At the r2SCAN+rVV10 level, YBiTe3 in R3m shows a density of 6.55 g/cm³ and a cohesive energy per atom of 3.83 eV/atom. In the lab, YBiTe3 (Bi2Te2S type, R-3m) shows a density of 6.78 g/cm³ (directly measured density).
According to r2SCAN+rVV10, BiCs3O3 in P2_13 has a net spin moment of 0.00 μB per atom.
According to r2SCAN, Li3Ag2AuGa4Al2O12 in Cmcm has a G of 68 GPa and an E-modulus of 177 GPa.
At the r2SCAN level, pyrite-type nickel diselenide in Pa-3 shows a cell volume per atom of 18.3 Å3/atom. Measurements on it find a volume of 17.67 Å³/atom (diffraction).